When BaMoBiO6 [P312] (on the lattice of BaMoSbO6) is calculated with HSE06, the theoretical bandgap energy is 0.0 eV. We ran HSE06 on nickel monosilicide (NiSi) [Pmmn, No. 59] (strained +2.4% in shear between [100] and [001]) and found that its theoretical bandgap energy is 0.0 eV. When unstrained NiSi (Pnma) is measured, the band gap is 0 eV (a metal, no gap). When Hf2FeIr2CoGa2 [P-4m2, No. 115] is calculated with HSE06, the theoretical bandgap energy is 0.0 eV. We ran HSE06 on TaMoRuCo4Rh [Amm2, No. 38] (ε_[100] = -3%, uniaxial) and found that its theoretical bandgap energy is 0.0 eV. When CoAu6 [R-3m, No. 166] is calculated with r2SCAN-L, the theoretical bandgap energy is 0.0 eV. When MgHgZnSe3 [P63mc, No. 186] (P = 6 GPa) is calculated with PBEsol, the theoretical bandgap energy is 0.5 eV. We ran rev-vdW-DF2 on α-tin selenide [Pnma, No. 62] (strained +4.5% in shear between [100] and [001]) and found that its theoretical bandgap energy is 0.5 eV. In experiments on unstrained SnSe (orthorhombic (GeS-type, Pnma)), the band gap is 0.89 eV (single crystal, 300 K, optical absorption). When Pb4BeS4Te [I4/m] is calculated with mBEEF, the theoretical bandgap energy is 0.9 eV. When MgHgBe2Te4 [R3m, No. 160] is calculated with HSE06, the theoretical bandgap energy is 1.7 eV. We ran HSE06 on SrCu2SiS4 [I-42m] and found that its theoretical bandgap energy is 2.5 eV. In experiments on SrCu2SiS4 (trigonal), the band gap is 3.4 eV. We ran PBEsol on ScRhH6 [R-3m, No. 166] (using the YRhH6 cell parameters) and found that its theoretical bandgap energy is 0.2 eV. When Ti4CoCu3 [I4mm] (+1.6% biaxial strain in the (001) plane) is calculated with HSE06, the theoretical bandgap energy is 0.0 eV. When Ca2Hf2S3O3 [Fmm2] is calculated with HSE06, the theoretical bandgap energy is 2.6 eV. We ran r2SCAN+SOC on Ir4Mg3Si [I4/mmm, No. 139] (using the Ir4Zn3Si cell parameters) and found that its theoretical bandgap energy is 0.0 eV. We ran WC on CoCuAl4 [C2/m, No. 12] and found that its theoretical bandgap energy is 0.0 eV. When chromium(II) sulfide (CrS) [P63/mmc, No. 194] (under biaxial strain of -1.2% in the (0001) plane) is calculated with PBEsol+SOC, the theoretical bandgap energy is 0.0 eV. We ran B3PW91 on La2YScO6 [P-6m2, No. 187] (ε_[0001] = -3%, uniaxial) and found that its theoretical bandgap energy is 3.4 eV. When BaSrCoVO6 [F-43m, No. 216] is calculated with HSE06, the theoretical bandgap energy is 2.6 eV. When Mg3Co4Ga [P4/mmm] (on the lattice of Mg3Rh4Ga) is calculated with PBEsol, the theoretical bandgap energy is 0.0 eV. We ran MS-PBEl on molybdenum ditelluride (MoTe2) [P63mc, No. 186] and found that its theoretical bandgap energy is 0.0 eV. In the lab, MoTe2 (P63/mmc) shows a band gap of 1.04 eV (unstrained, layered flake in photodetector). When Pt2CuAgGa4 [Pm, No. 6] is calculated with HSE12s, the theoretical bandgap energy is 0.0 eV. When chalcopyrite magnesium germanium arsenide (P = 1 GPa) is calculated with PBEsol, the theoretical bandgap energy is 0.8 eV. We ran HSE06 on HgIn4Sb4Se [R3m] (+0.8% uniaxial strain along [11-20]) and found that its theoretical bandgap energy is 0.2 eV. We ran M06 on Ag3HfCl7 [Cm, No. 8] and found that its theoretical bandgap energy is 4.7 eV.